formula; symmetry; system; functional; mean atomic volume [Å3/atom]; observed
CdZn₃B; P6/mmm; at a pressure of 6 GPa; PET-MAD-S 1.6 (machine-learned potential); 13.6; -
SnWO₅; Pmc2₁; (100)-plane biaxial strain: +1%; GGA-PBEsol; 16.8; -
HfSiO4; R-3m; at 8 GPa; PET-OMAD-S (machine-learned potential); 20.7; HfSiO4 (I41/amd) at ambient pressure: volume 10.73 Å³/atom (diffraction)
ordered AlAs₀.₅P₀.₅; P4̄m2; -; PET-OMAD-S (machine-learned potential); 21.6; -
LaTeF; P4/nmm; -; PET-MAD-S 1.6 (machine-learned potential); 23.8; -
KCrMnO4; Pnma; -; PBE+U; 12.0; -
V₂SiC; P4/mmm; -; PET-OMAD-S (machine-learned potential); 11.4; -
Ga₄N₂PAs; Pm; (010)-plane biaxial strain: +2.4%; GGA-PBEsol; 16.5; -
TaW₄GeSi₉; I4mm; (001)-plane biaxial strain: +1%; GGA-PBE; 14.3; -
Ti₂HgO₂; P4mm; -; MACE-MPA-0 (machine-learned potential); 19.0; -
ordered Ge₀.₅Si₀.₅O₂; Imm2; -; GGA-PBE; 19.1; -
yuanjiangite (AuSn); -; -; GGA-PBEsol; 22.5; volume 22.35 Å³/atom (diffraction)
PdNi₅Al₆; C2/m; -; GGA-PBEsol; 12.2; -
YTlBr₄; Cmmm; ε_[001] = +2.25%, uniaxial; GGA-PBEsol; 37.9; -
NbTa₂ReS₈; P3m1; -; optB88-vdW; 19.5; -
Al3PAs2; I-4m2; -; PET-OMat-S (machine-learned potential); 22.6; -